In experiments on Mn (I-43m), the volume is 12.21 Å³/atom (298 K, diffraction).
Task: estimate the DFT (PBE) result for Mn [Im-3m] (remark: not the ground state).
Answer: volume 10.9 Å³/atom